Calculated properties

| Formula | Symmetry | System | Method | Remark | Result | expt. |
|---|---|---|---|---|---|---|
| Sr2(CN2)F2 | P-3m1 | - | r2SCAN+rVV10 | - | computed band gap E_g 4.03 eV | - |
| cubic MoLiCsO4 | - | - | r2SCAN meta-GGA | - | electronic dielectric permittivity ε_el (r2SCAN meta-GGA) 2.49 | electronic permittivity 2.47 (from refractive indices by prism coupling, on a single crystal) |
| tetragonal Ga4Au3Ba | #123 | (001) facet | r2SCAN meta-GGA | - | WF 1.61 eV | - |
| monoclinic Ga5Zn22Ni28Na | #12 | - | r2SCAN meta-GGA | - | magnetic moment 0.00 Bohr magnetons per atom | - |
| Cs2GaTaSe4S | C2 | - | DD-r2SCANH with spin-orbit coupling | - | computed band gap E_g 1.34 eV | - |
| orthorhombic GaCuLi2Cs2Se4 | #21 | (031) facet | r2SCAN meta-GGA | - | surface energy 0.37 J/m² | - |
| tetragonal MgCu2GeTe4 | #121 | - | r2SCAN+rVV10 | - | magnetic moment 0.00 Bohr magnetons per atom | - |
| orthorhombic AlCaSr2O4F | #46 | (101) facet | r2SCAN meta-GGA | may be polar | surface energy 1.60 J/m² | - |
| orthorhombic In24GeBi22Te | #25 | - | r2SCAN+rVV10 | - | B_0 36 GPa | - |
| monoclinic BiTeSe4 | #10 | (011) facet | optB86b-vdW | - | WF 5.07 eV | - |
| tetragonal La3Sb2Se3 | #129 | - | r2SCAN meta-GGA | - | E_hull (compound itself excluded from the hull) 34 meV atom⁻¹; D(E_F) 0.25 per eV per atom | - |
| tetragonal PdCs2I4 | #123 | - | r2SCAN+rVV10 | - | formation energy per atom -1.11 eV per atom | - |